Q: What does r²SCAN+rVV10 give for La2Bi3RhTe9 [P31m]?
A: The V/N is 34.2 Å³/atom.

Q: What does r²SCAN give for Zr15WN16 [Cmmm]?
A: The V/N is 11.9 Å³/atom.

Task: estimate the revTPSS result for LaSi (lanthanum monosilicide) [I4_1/amd].
Answer: V/N 25.1 Å³/atom
In experiments on LaSi (Pnma), the volume is 25.16 Å³/atom (diffraction).

Task: estimate the HSE result for γ-lithium orthothiophosphate.
Answer: V/N 19.7 Å³/atom

Q: What does HSE give for Al2Cr4O9 [P321]?
A: The V/N is 9.2 Å³/atom.

Q: What does vdW-DF-cx give for GeS2 (germanium(IV) sulfide) [P6_3mc]?
A: The V/N is 19.5 Å³/atom.
When GeS2 (I-42d) is measured, the volume is 22.88 Å³/atom (diffraction).

Task: estimate the r²SCAN result for Ru6PdPt6Cu3Au5 [Cm].
Answer: V/N 14.8 Å³/atom

Q: What does r²SCAN+rVV10 give for BaLa24As23 [I4/mmm]?
A: The V/N is 26.3 Å³/atom.

Task: estimate the r²SCAN result for Be2OS [I-42d].
Answer: V/N 10.2 Å³/atom

Q: What does r²SCAN+rVV10 give for Mg27Te16Se7S4 [F-43m]?
A: The V/N is 23.2 Å³/atom.

Q: What does r²SCAN give for Ni4GeAs [Pnma]?
A: The V/N is 11.9 Å³/atom.

Task: estimate the r²SCAN result for Cs5Nb12O32 [C2/m].
Answer: V/N 17.1 Å³/atom

Task: estimate the HSE result for MgCdTa4O12 [Cmmm].
Answer: V/N 11.9 Å³/atom

Q: What does r²SCAN give for Co2As2O7 (cobalt pyroarsenate) [P2_1/c]?
A: The V/N is 11.4 Å³/atom.
In the lab, Co2As2O7 (P-1) shows a volume of 11.81 Å³/atom (295 K, diffraction).

Task: estimate the r²SCAN result for Nb5Sb4 [I4/m].
Answer: V/N 21.5 Å³/atom
In the lab, it shows a volume of 21.02 Å³/atom (diffraction).

Task: estimate the r²SCAN result for LiCoP [Pnma].
Answer: V/N 11.8 Å³/atom

Q: What does HSEsol give for Ba23HgSb8(BO3)8 [P3m1]?
A: The V/N is 24.0 Å³/atom.

Q: What does r²SCANh give for GdCd7Zn8AsTe7Se8 [R3m]?
A: The V/N is 28.7 Å³/atom.

Task: estimate the r²SCAN result for ZrGaGe2 [Cmcm].
Answer: V/N 18.2 Å³/atom

Q: What does r²SCAN give for ZrTe (zirconium monotelluride) [P-3m1]?
A: The V/N is 26.2 Å³/atom.
In experiments on ZrTe (P-6m2), the volume is 23.63 Å³/atom (diffraction).

Q: What does HSE give for Ga2ZrSn4O13 [P2/m]?
A: The V/N is 12.0 Å³/atom.

Task: estimate the r²SCAN result for Cu5Ge2 [R-3m].
Answer: V/N 13.5 Å³/atom

Q: What does r²SCAN give for Mn2RhTe2 [P-4m2]?
A: The V/N is 21.8 Å³/atom.

Task: estimate the r²SCAN result for CaMg2Pt [Pnma].
Answer: V/N 22.3 Å³/atom